Relaxed structures from a DFT study of interstitial Ta in La2O3 (P-3m1)

They can include metastable forms and reference structures, such as a clean host or a free molecule. Learned potentials proposed many of the starting structures, and made any amorphous part.

A periodic cell (La24O36Ta, charge -1), relaxed in r2SCAN with forces of up to 0.19 eV/Å left:
61
Lattice="7.8705 0 -6.1266 -3.9353 6.8161 -6.1266 3.9353 6.8161 6.1266" pbc="T T T"
O 6.024 5.754 -8.384
O 2.022 5.652 -8.339
O 3.938 9.078 -8.316
La 4.066 4.605 -7.71
La 1.935 7.944 -7.731
La 5.853 7.983 -7.455
O 0.004 6.821 -6.509
O 5.832 3.427 -6.174
O 5.95 10.277 -6.173
O 7.841 0.062 -6.117
O 3.942 6.813 -6.146
O 2.044 10.221 -6.119
O 7.868 6.82 -5.79
La 2.024 5.645 -4.847
La -2.031 5.651 -4.845
La 0.004 9.167 -4.848
La 3.95 2.302 -4.659
La 5.915 12.483 -4.667
La 7.98 2.195 -4.591
La 5.932 5.697 -4.565
La 3.806 9.036 -4.583
La 7.86 9.06 -4.564
O 5.906 1.138 -4.002
O 7.87 4.483 -3.952
O 3.937 4.56 -3.974
O 5.843 7.987 -3.953
O 3.934 11.363 -3.997
O 7.877 11.358 -3.981
O -0.002 4.685 -3.935
O -1.84 7.885 -3.938
O 1.842 7.884 -3.932
Ta -0.003 6.818 -3.096
O 1.84 5.759 -2.253
O -0.001 8.953 -2.258
O 0.011 2.281 -2.188
O 3.938 2.345 -2.206
O 5.898 5.686 -2.162
O 9.834 5.682 -2.163
O 3.919 9.099 -2.186
O 7.872 9.095 -2.162
O 1.912 12.469 -2.205
La 1.999 1.119 -1.598
La 3.82 4.637 -1.577
La -0.021 11.226 -1.588
La 3.945 11.395 -1.598
La 7.856 4.521 -1.507
La 5.883 7.981 -1.51
La 9.865 7.958 -1.503
La -0.003 4.488 -1.328
La 2.022 7.991 -1.324
O 1.966 3.423 -0.021
O 3.962 6.764 -0.046
O 7.864 6.821 -0.011
O 1.947 10.226 -0.017
O 5.86 10.168 0.006
La 5.878 5.682 1.467
La 3.949 9.224 1.537
La 1.94 5.709 1.563
O 3.924 4.548 2.144
O 5.905 7.959 2.13
O 2.022 7.991 2.176

A periodic cell (La24O36Ta, atomic moments summing to 0.7 μB), relaxed in r2SCAN with forces of up to 0.14 eV/Å left:
61
Lattice="7.8705 0 -6.1266 -3.9353 6.8161 -6.1266 3.9353 6.8161 6.1266" pbc="T T T"
O 6.056 5.769 -8.353
O 2.023 5.655 -8.325
O 3.917 9.084 -8.32
La 4.062 4.586 -7.716
La 1.928 7.942 -7.711
La 5.804 8.01 -7.464
O 0.003 6.822 -6.44
O 5.855 3.412 -6.186
O 5.928 10.268 -6.186
O 7.841 0.041 -6.105
O 3.939 6.814 -6.148
O 2.016 10.236 -6.106
O 7.865 6.819 -5.859
La -2.07 5.627 -4.84
La 2.066 5.626 -4.833
La 0.001 9.204 -4.838
La 3.951 2.288 -4.655
La 5.905 12.483 -4.656
La 7.967 2.191 -4.582
La 5.943 5.697 -4.581
La 7.854 9.049 -4.582
La 3.809 9.055 -4.584
O 5.904 1.134 -3.993
O 7.872 4.488 -3.969
O 3.952 4.555 -3.972
O 0.001 4.726 -3.956
O -1.817 7.863 -3.953
O 1.814 7.87 -3.953
O 5.843 7.983 -3.967
O 7.869 11.346 -3.977
O 3.929 11.367 -3.991
Ta 0 6.82 -3.09
O 0.015 2.267 -2.191
O 3.937 2.339 -2.195
O 5.899 5.691 -2.171
O 9.832 5.681 -2.174
O 1.816 5.777 -2.225
O -0.005 8.914 -2.223
O 3.933 9.112 -2.191
O 7.875 9.09 -2.175
O 1.914 12.469 -2.194
La 2.001 1.111 -1.585
La 3.836 4.639 -1.586
La -0.029 11.235 -1.592
La 3.947 11.41 -1.586
La 7.851 4.534 -1.514
La 5.899 7.977 -1.513
La 9.855 7.951 -1.516
La 0 4.44 -1.331
La 2.063 8.013 -1.333
O 3.961 6.79 -0.058
O 1.968 3.416 -0.022
O 7.868 6.819 -0.016
O 1.959 10.225 -0.021
O 5.88 10.187 0.018
La 1.933 5.715 1.543
La 5.885 5.692 1.475
La 3.963 9.218 1.549
O 3.918 4.559 2.149
O 5.908 7.961 2.136
O 2.018 7.991 2.155

A periodic cell (La48O72Ta, charge -1), relaxed in r2SCAN with forces of up to 0.25 eV/Å left:
121
Lattice="-11.8058 -6.8161 0 0 -13.6322 0 -7.8705 0 12.2532" pbc="T T T"
O -3.937 -13.632 0.03
O -5.863 -3.396 0
O -11.806 -13.632 0.075
La -9.894 -7.989 1.321
La -5.848 -7.986 1.323
La -7.879 -4.479 1.321
La -9.854 -14.745 1.518
La -5.906 -14.748 1.514
La -11.826 -11.382 1.518
La -3.917 -11.368 1.514
La -1.944 -7.952 1.516
La -1.986 -1.149 1.515
La -11.726 -18.237 1.551
La -7.862 -11.26 1.552
La -4.03 -4.584 1.551
O -7.881 -15.882 2.142
O -11.822 -9.105 2.142
O -3.914 -9.092 2.141
O -11.804 -15.928 2.179
O -9.823 -12.479 2.178
O -5.907 -12.483 2.174
O -1.957 -12.501 2.177
O -7.87 -8.96 2.226
O -9.73 -5.75 2.224
O -6.022 -5.744 2.219
O -1.994 -5.672 2.178
O -3.947 -2.28 2.178
Ta -7.872 -6.816 3.068
O -5.924 -14.782 3.95
O -3.941 -11.337 3.949
O -9.728 -7.892 3.901
O -6.012 -7.885 3.898
O -7.877 -4.667 3.896
O -11.827 -18.172 3.986
O -13.787 -14.762 3.951
O -9.839 -14.779 3.953
O -11.799 -11.352 3.95
O -7.866 -11.378 3.985
O -13.755 -7.959 3.951
O -3.928 -4.529 3.986
La -13.802 -19.311 4.611
La -7.882 -16.002 4.576
La -11.828 -15.895 4.615
La -13.759 -12.483 4.612
La -9.839 -12.515 4.614
La -5.891 -12.518 4.609
La -11.719 -9.048 4.577
La -4.015 -9.031 4.575
La -3.924 -2.249 4.609
La -7.867 -9.147 4.803
La -9.893 -5.652 4.802
La -5.858 -5.647 4.801
O -9.826 -17 6.128
O -15.714 -13.663 6.127
O -11.81 -13.63 6.1
O -3.939 -13.63 6.054
O -9.883 -10.231 6.126
O -5.839 -10.211 6.135
O -11.828 -6.876 6.136
O -5.95 -3.36 6.134
O -13.794 -17.026 6.155
O -7.873 -13.655 6.156
O -13.754 -10.212 6.154
O -7.874 -6.814 6.48
La -15.751 -18.127 7.602
La -13.79 -14.761 7.624
La -9.841 -14.783 7.623
La -11.794 -11.35 7.621
La -7.875 -11.402 7.637
La -15.702 -11.342 7.638
La -13.729 -7.971 7.601
La -11.843 -4.519 7.639
La -5.947 -1.164 7.601
La -9.809 -7.936 7.7
La -5.932 -7.93 7.698
La -7.877 -4.577 7.699
O -15.741 -15.873 8.329
O -11.821 -15.893 8.291
O -13.76 -12.491 8.29
O -9.843 -12.509 8.288
O -5.884 -12.514 8.265
O -15.741 -9.059 8.26
O -11.782 -9.105 8.327
O -7.868 -9.149 8.317
O -13.803 -5.69 8.262
O -9.896 -5.652 8.321
O -5.853 -5.643 8.317
O -7.903 -2.284 8.328
O -15.747 -18.115 10.063
O -13.775 -14.753 10.09
O -9.859 -14.772 10.088
O -17.731 -14.749 10.116
O -11.797 -11.37 10.088
O -7.873 -11.391 10.052
O -15.714 -11.345 10.052
O -17.762 -7.986 10.06
O -13.722 -7.98 10.059
O -9.814 -7.94 10.119
O -7.878 -4.569 10.12
O -11.836 -4.526 10.053
La -17.683 -19.334 10.685
La -15.743 -15.861 10.742
La -15.741 -9.052 10.682
La -11.773 -9.111 10.74
La -13.808 -5.696 10.682
La -7.914 -2.286 10.742
La -11.826 -15.912 10.758
La -17.672 -12.466 10.774
La -13.776 -12.48 10.755
La -9.827 -12.502 10.753
La -7.866 -9.135 10.774
La -9.887 -5.66 10.778
O -15.741 -6.817 11.899
O -17.778 -17.048 12.244
O -15.743 -13.602 12.224
O -17.67 -10.276 12.247
O -13.786 -10.267 12.249
O -9.819 -10.24 12.226
O -11.786 -6.756 12.245
O -9.865 -3.417 12.225
O -7.907 -13.602 12.251

A periodic cell (La48O72Ta, atomic moments summing to 0.7 μB), relaxed in r2SCAN:
121
Lattice="-11.8058 -6.8161 0 0 -13.6322 0 -7.8705 0 12.2532" pbc="T T T"
O -9.879 -17.038 0.001
O -5.884 -17.024 0.005
O -3.936 -13.633 0.021
O -0.024 -13.625 0.006
O -9.82 -10.258 0.002
O -5.9 -10.247 0.005
O -3.916 -6.783 0.001
O -11.806 -13.633 0.058
La -9.939 -8.016 1.342
La -5.799 -8.007 1.341
La -7.877 -4.428 1.338
La -11.737 -18.224 1.538
La -9.851 -14.74 1.516
La -5.904 -14.742 1.513
La -11.827 -11.385 1.515
La -3.912 -11.375 1.512
La -7.865 -11.274 1.537
La -1.938 -7.955 1.515
La -4.014 -4.58 1.536
La -1.993 -1.15 1.513
O -11.8 -15.923 2.173
O -7.878 -15.871 2.167
O -9.825 -12.48 2.171
O -5.906 -12.482 2.167
O -1.955 -12.502 2.169
O -11.832 -9.11 2.166
O -3.904 -9.101 2.166
O -7.867 -8.923 2.197
O -9.7 -5.767 2.198
O -6.047 -5.758 2.196
O -1.989 -5.676 2.171
O -3.948 -2.28 2.17
Ta -7.871 -6.816 3.061
O -9.696 -7.873 3.926
O -6.042 -7.865 3.924
O -7.876 -4.708 3.925
O -11.839 -18.164 3.958
O -13.788 -14.761 3.955
O -9.837 -14.781 3.957
O -5.918 -14.783 3.952
O -11.795 -11.351 3.954
O -7.866 -11.391 3.956
O -3.943 -11.341 3.951
O -13.754 -7.955 3.952
O -3.911 -4.522 3.957
La -13.805 -19.307 4.609
La -7.878 -15.989 4.585
La -11.831 -15.889 4.612
La -13.749 -12.481 4.61
La -9.839 -12.522 4.61
La -5.893 -12.523 4.607
La -11.729 -9.052 4.587
La -4.006 -9.039 4.586
La -3.917 -2.246 4.609
La -7.866 -9.203 4.785
La -9.943 -5.625 4.783
La -5.804 -5.616 4.781
O -13.8 -17.025 6.14
O -9.842 -17.017 6.117
O -7.871 -13.66 6.14
O -15.719 -13.639 6.117
O -11.807 -13.63 6.102
O -3.937 -13.631 6.065
O -13.748 -10.209 6.14
O -9.859 -10.239 6.118
O -5.864 -10.224 6.122
O -11.827 -6.848 6.121
O -5.924 -3.374 6.12
O -7.871 -6.816 6.389
La -15.75 -18.139 7.609
La -13.786 -14.758 7.622
La -9.842 -14.781 7.622
La -11.792 -11.355 7.624
La -13.74 -7.966 7.607
La -5.933 -1.158 7.606
La -7.871 -11.405 7.654
La -15.701 -11.337 7.654
La -9.802 -7.939 7.673
La -5.932 -7.926 7.671
La -7.879 -4.582 7.672
La -11.846 -4.52 7.654
O -15.749 -15.874 8.306
O -11.82 -15.896 8.29
O -13.761 -12.488 8.292
O -9.838 -12.511 8.291
O -5.883 -12.515 8.277
O -15.737 -9.06 8.274
O -11.778 -9.097 8.306
O -7.863 -9.14 8.306
O -13.802 -5.689 8.275
O -9.888 -5.66 8.307
O -5.861 -5.646 8.307
O -7.894 -2.292 8.305
O -15.75 -18.123 10.07
O -13.775 -14.752 10.083
O -9.852 -14.775 10.082
O -17.731 -14.749 10.099
O -11.794 -11.367 10.085
O -7.864 -11.389 10.07
O -15.72 -11.339 10.07
O -17.753 -7.985 10.068
O -13.726 -7.972 10.068
O -9.812 -7.942 10.101
O -7.877 -4.572 10.101
O -11.836 -4.534 10.069
La -17.681 -19.338 10.705
La -15.742 -15.858 10.722
La -11.768 -9.111 10.721
La -15.735 -9.049 10.704
La -13.812 -5.692 10.703
La -7.913 -2.294 10.721
La -11.821 -15.907 10.751
La -17.681 -12.473 10.768
La -13.773 -12.481 10.752
La -9.827 -12.505 10.752
La -7.865 -9.125 10.768
La -9.874 -5.666 10.768
O -15.742 -6.815 11.986
O -15.743 -13.603 12.235
O -9.814 -10.239 12.236
O -9.866 -3.422 12.236

A periodic cell (La24O36Ta, net moment 1 μB), relaxed in HSE06:
61
Lattice="7.8705 0 -6.1266 -3.9353 6.8161 -6.1266 3.9353 6.8161 6.1266" pbc="T T T"
O 6.06 5.77 -8.352
O 2.025 5.659 -8.331
O 3.912 9.083 -8.323
La 4.065 4.586 -7.721
La 1.92 7.943 -7.718
La 5.801 8.008 -7.476
O 0 6.822 -6.443
O 5.86 3.411 -6.189
O 5.923 10.261 -6.188
O 7.843 0.035 -6.104
O 3.938 6.816 -6.148
O 2.011 10.234 -6.104
O 7.867 6.819 -5.855
La -2.069 5.623 -4.826
La 2.07 5.631 -4.821
La -0.004 9.206 -4.826
La 3.957 2.289 -4.652
La 5.901 12.476 -4.653
La 7.968 2.184 -4.578
La 5.949 5.697 -4.576
La 7.854 9.044 -4.579
La 3.806 9.056 -4.576
O 5.905 1.129 -3.991
O 7.874 4.485 -3.965
O 3.957 4.556 -3.971
O 0.004 4.73 -3.955
O -1.815 7.86 -3.952
O 1.81 7.871 -3.951
O 5.844 7.982 -3.962
O 7.866 11.341 -3.975
O 3.924 11.368 -3.988
Ta 0 6.821 -3.089
O 0.017 2.264 -2.195
O 3.93 2.34 -2.201
O 5.899 5.696 -2.174
O 9.829 5.678 -2.177
O 1.813 5.78 -2.224
O -0.006 8.911 -2.222
O 3.935 9.117 -2.193
O 7.88 9.089 -2.179
O 1.914 12.465 -2.2
La 2.002 1.106 -1.591
La 3.834 4.642 -1.592
La -0.033 11.233 -1.594
La 3.949 11.415 -1.589
La 7.847 4.534 -1.518
La 9.859 7.947 -1.519
La 5.903 7.982 -1.515
La 0.004 4.438 -1.344
La 2.064 8.017 -1.346
O 3.957 6.793 -0.062
O 1.967 3.415 -0.021
O 7.869 6.82 -0.017
O 1.961 10.226 -0.021
O 5.883 10.193 0.021
La 1.931 5.719 1.549
La 5.882 5.696 1.476
La 3.967 9.222 1.552
O 5.91 7.964 2.138
O 3.916 4.563 2.153
O 2.018 7.992 2.16

A periodic cell (La24O36Ta, charge -1), relaxed in HSE06:
61
Lattice="7.8705 0 -6.1266 -3.9353 6.8161 -6.1266 3.9353 6.8161 6.1266" pbc="T T T"
O 6.03 5.754 -8.381
O 2.028 5.655 -8.346
O 3.936 9.075 -8.316
La 4.074 4.604 -7.716
La 1.93 7.946 -7.739
La 5.858 7.979 -7.459
O 0.002 6.821 -6.527
O 5.835 3.427 -6.174
O 5.951 10.276 -6.174
O 7.842 0.061 -6.118
O 3.942 6.815 -6.147
O 2.039 10.219 -6.119
O 7.868 6.82 -5.77
La -2.023 5.65 -4.839
La 2.019 5.656 -4.839
La -0.002 9.157 -4.84
La 3.953 2.303 -4.657
La 5.914 12.476 -4.662
La 7.986 2.187 -4.582
La 5.937 5.695 -4.555
La 3.799 9.039 -4.578
La 7.856 9.056 -4.557
O 5.907 1.135 -4.001
O 3.936 4.562 -3.978
O 3.93 11.366 -3.998
O 7.879 11.355 -3.98
O 7.872 4.479 -3.947
O 0.002 4.691 -3.933
O -1.839 7.878 -3.935
O 1.838 7.885 -3.931
O 5.84 7.986 -3.944
Ta -0.001 6.82 -3.095
O 1.838 5.763 -2.251
O -0.003 8.95 -2.255
O 0.014 2.282 -2.188
O 3.932 2.345 -2.215
O 5.897 5.69 -2.163
O 9.832 5.679 -2.166
O 3.918 9.102 -2.186
O 7.875 9.092 -2.165
O 1.911 12.464 -2.214
La 1.998 1.114 -1.609
La 3.816 4.64 -1.587
La -0.023 11.221 -1.592
La 3.948 11.403 -1.609
La 7.852 4.519 -1.51
La 5.886 7.985 -1.507
La 9.869 7.955 -1.509
La 0.002 4.494 -1.332
La 2.013 7.988 -1.33
O 1.967 3.421 -0.02
O 3.957 6.765 -0.048
O 7.868 6.821 -0.012
O 1.953 10.224 -0.019
O 5.857 10.175 0.007
La 5.874 5.687 1.468
La 3.953 9.232 1.547
La 1.937 5.712 1.57
O 3.921 4.548 2.146
O 5.906 7.963 2.13
O 2.023 7.994 2.18

A periodic cell (La24O36Ta, net moment 1 μB), relaxed in DD-RSH-CAM:
61
Lattice="7.8705 0 -6.1266 -3.9353 6.8161 -6.1266 3.9353 6.8161 6.1266" pbc="T T T"
O 6.062 5.771 -8.353
O 2.024 5.66 -8.335
O 3.913 9.082 -8.326
La 4.066 4.587 -7.725
La 1.918 7.942 -7.725
La 5.8 8.008 -7.482
O 0 6.823 -6.45
O 5.859 3.415 -6.191
O 5.927 10.261 -6.19
O 7.846 0.037 -6.102
O 3.939 6.816 -6.148
O 2.012 10.231 -6.103
O 7.867 6.819 -5.848
La -2.069 5.622 -4.819
La 2.07 5.632 -4.814
La -0.005 9.205 -4.819
La 7.969 2.184 -4.573
La 3.957 2.29 -4.648
La 5.951 5.698 -4.568
La 7.854 9.042 -4.572
La 3.805 9.055 -4.572
La 5.902 12.476 -4.648
O 5.904 1.129 -3.991
O 7.875 4.486 -3.961
O 3.957 4.557 -3.969
O 0.004 4.732 -3.953
O 5.844 7.982 -3.958
O 7.867 11.34 -3.973
O 3.924 11.368 -3.987
O -1.813 7.859 -3.95
O 1.808 7.871 -3.949
Ta 0 6.821 -3.089
O 0.018 2.264 -2.198
O 3.93 2.339 -2.205
O 5.899 5.696 -2.175
O 9.829 5.678 -2.178
O 1.812 5.782 -2.225
O -0.006 8.909 -2.223
O 3.935 9.117 -2.195
O 7.88 9.089 -2.18
O 1.915 12.465 -2.203
La 2.003 1.104 -1.598
La 3.833 4.641 -1.597
La -0.032 11.232 -1.599
La 3.95 11.417 -1.596
La 7.847 4.533 -1.522
La 9.86 7.947 -1.523
La 5.902 7.983 -1.519
La 0.004 4.438 -1.35
La 2.063 8.018 -1.353
O 3.955 6.791 -0.064
O 1.967 3.415 -0.021
O 7.869 6.82 -0.017
O 1.961 10.226 -0.021
O 5.879 10.194 0.023
La 5.881 5.695 1.48
La 1.929 5.72 1.556
La 3.966 9.222 1.557
O 5.911 7.964 2.138
O 3.915 4.562 2.156
O 2.018 7.992 2.163

A periodic cell (La24O36Ta, charge -1), relaxed in DD-RSH-CAM with forces of up to 0.11 eV/Å left:
61
Lattice="7.8705 0 -6.1266 -3.9353 6.8161 -6.1266 3.9353 6.8161 6.1266" pbc="T T T"
O 2.028 5.656 -8.35
O 6.031 5.754 -8.383
O 3.938 9.074 -8.319
La 4.075 4.606 -7.721
La 1.929 7.945 -7.748
La 5.859 7.976 -7.463
O 0.002 6.822 -6.54
O 5.831 3.431 -6.175
O 5.957 10.277 -6.175
O 7.844 0.066 -6.117
O 3.942 6.815 -6.147
O 2.043 10.214 -6.118
O 7.868 6.82 -5.757
La -2.021 5.65 -4.834
La 2.018 5.658 -4.835
La -0.003 9.155 -4.836
La 3.954 2.305 -4.654
La 5.916 12.475 -4.659
La 7.988 2.186 -4.576
La 3.798 9.037 -4.572
La 5.938 5.696 -4.547
La 7.856 9.054 -4.549
O 5.907 1.136 -4.001
O 3.935 4.563 -3.975
O 3.93 11.366 -3.998
O 7.88 11.356 -3.977
O 7.873 4.479 -3.944
O 0.003 4.692 -3.931
O -1.838 7.877 -3.933
O 1.837 7.885 -3.929
O 5.84 7.986 -3.94
Ta -0.002 6.819 -3.095
O 1.837 5.765 -2.253
O -0.004 8.948 -2.256
O 0.014 2.283 -2.191
O 3.932 2.345 -2.219
O 5.897 5.689 -2.164
O 9.833 5.679 -2.166
O 3.917 9.102 -2.189
O 7.875 9.092 -2.165
O 1.912 12.463 -2.218
La 1.999 1.113 -1.617
La 3.813 4.64 -1.593
La -0.022 11.219 -1.598
La 3.948 11.404 -1.617
La 7.852 4.517 -1.514
La 5.884 7.986 -1.511
La 9.87 7.956 -1.512
La 0.002 4.497 -1.335
La 2.011 7.988 -1.334
O 1.967 3.421 -0.02
O 3.956 6.76 -0.049
O 7.867 6.821 -0.012
O 1.952 10.224 -0.018
O 5.851 10.174 0.008
La 5.872 5.686 1.472
La 1.936 5.713 1.578
La 3.952 9.234 1.553
O 3.921 4.546 2.148
O 5.906 7.963 2.129
O 2.022 7.994 2.183
